| Compound | Space group | System | experimental value | Method | Remark | Result |
|---|---|---|---|---|---|---|
| CeLaRu₄ | F4̄3m, No. 216 | - | - | MACE-MPA-0 (machine-learned potential) | - | average volume per atom 18.4 Å³/atom |
| MnTe₂ | Pa3̄, No. 205 | - | - | LAK | - | total magnetic moment per atom 1.67 μB/atom |
| Al₄P₃As | P4̄m2, No. 115 | - | - | mBJ | - | reciprocal of the direction-averaged inverse hole effective mass 0.420 mₑ |
| beta-NaS | P6₃/mmc, No. 194 | - | NaS (R-3m): volume 26.23 Å³/atom (diffraction) | PET-MAD-S 1.6 (machine-learned potential) | - | average volume per atom 21.9 Å³/atom |
| Mo₂Se₃Te | P3m1, No. 156 | - | - | MACE-MPA-0 (machine-learned potential) | doubtful: it includes the strain energy of another functional's geometry | formation energy -0.53 eV atom⁻¹ |
| NbIr₃ | Pm3̄m, No. 221 | - | - | PBE | - | formation energy -0.63 eV atom⁻¹ |
| NaNbO₂S | P4/mmm, No. 123 | pressurized to 10 GPa | - | PBEsol | - | average volume per atom 14.3 Å³/atom |
| CdGe₂I₆ | P3̄m1, No. 164 | biaxial ε∥ = +3%, (0001) plane | - | GLLB-SC | doubtful | reciprocal of the direction-averaged inverse hole effective mass 0.861 mₑ |
| chalcopyrite MgSiN2 | I-42d | -1.6% uniaxial strain along [001] | - | PBEsol | - | average volume per atom 10.6 Å³/atom |
| Al₂AsSb | Pmn2₁, No. 31 | -1.5% uniaxial deformation along [010] | - | HSE06 | - | computed band-gap energy 1.55 eV |
| SnMoO₅ | I4mm, No. 107 | pressurized to 1.5 GPa | - | PBE | - | average volume per atom 18.7 Å³/atom |
| TiNbGe₂Si₂ | C2, No. 5 | - | - | PBEsol | - | formation energy -0.55 eV atom⁻¹ |
| MnCoNi6 | R-3m | at 4 GPa | - | PBEsol | - | density of states within about 0.2 eV of the Fermi energy 1.351 states/eV per atom; spin polarisation near the Fermi level -31.44 %; largest local spin magnetic moment μ_spin 3.047 Bohr magnetons |
| HfZrO₄ | P4̄m2, No. 115 | biaxial ε∥ = +3%, (100) plane | - | PBEsol | - | average volume per atom 11.4 Å³/atom |
| SrSnTi2O6 | P4/mmm | - | - | LDA | - | computed smallest direct gap 1.641 eV |
| CSi₂ | P3m1, No. 156 | - | - | PET-OMat-S (machine-learned potential) | - | average volume per atom 12.9 Å³/atom |
| Mn4C2AsCl | P-6m2 | - | - | r2SCAN | - | density of states within about 0.2 eV of the Fermi energy 0.346 states/eV per atom; spin polarisation near the Fermi level 14.88 %; largest local spin magnetic moment μ_spin 3.310 Bohr magnetons |
| In₂Al₄NSb₅ | P3m1, No. 156 | - | - | PBEsol | - | unit-cell parameter a 4.268 angstrom; cell parameter along the c axis 21.00 angstrom; volumetric mass density 4.813 g/cm³; average nearest-neighbor distance 2.516 angstrom; shortest center-to-vertex distance in the Al coordination polyhedron 1.849 angstrom; d_max from Al to its first coordination shell 2.679 angstrom |
| Pt2Ni2GeSi3 | Pm | - | - | r²SCAN+rVV10 | doubtful: it includes the strain energy of another functional's geometry | formation energy -0.52 eV atom⁻¹ |
| Pb₃S₂Se | P3̄m1, No. 164 | +0.75% uniaxial deformation along [0001] | - | PBE | - | lowest zone-center optical phonon frequency (negative if imaginary) 18.70 cm⁻¹ |
| TaPdGe | P4/nmm, No. 129 | - | - | PET-OMAD-S (machine-learned potential) | - | average volume per atom 16.4 Å³/atom |
| Cd₇Si | P4/mmm, No. 123 | -0.5% uniaxial deformation along [001] | - | PW91 | - | density of states within about 0.2 eV of the Fermi energy 0.341 states/eV per atom |
| LiPS3 | C2/m | - | - | revPBE+D3 | - | computed band-gap energy 1.74 eV |
| SnSi₃ | P3̄m1, No. 164 | biaxial ε∥ = -0.5%, (101̄0) plane | - | PBEsol | - | cell parameter along the c axis 13.27 angstrom; volumetric mass density 3.646 g/cm³; average nearest-neighbor distance 2.408 angstrom; shortest center-to-vertex distance in the Si coordination polyhedron 2.350 angstrom; d_max from Si to its first coordination shell 2.589 angstrom; lattice strain perpendicular to the (101̄0) planes 0.332 % |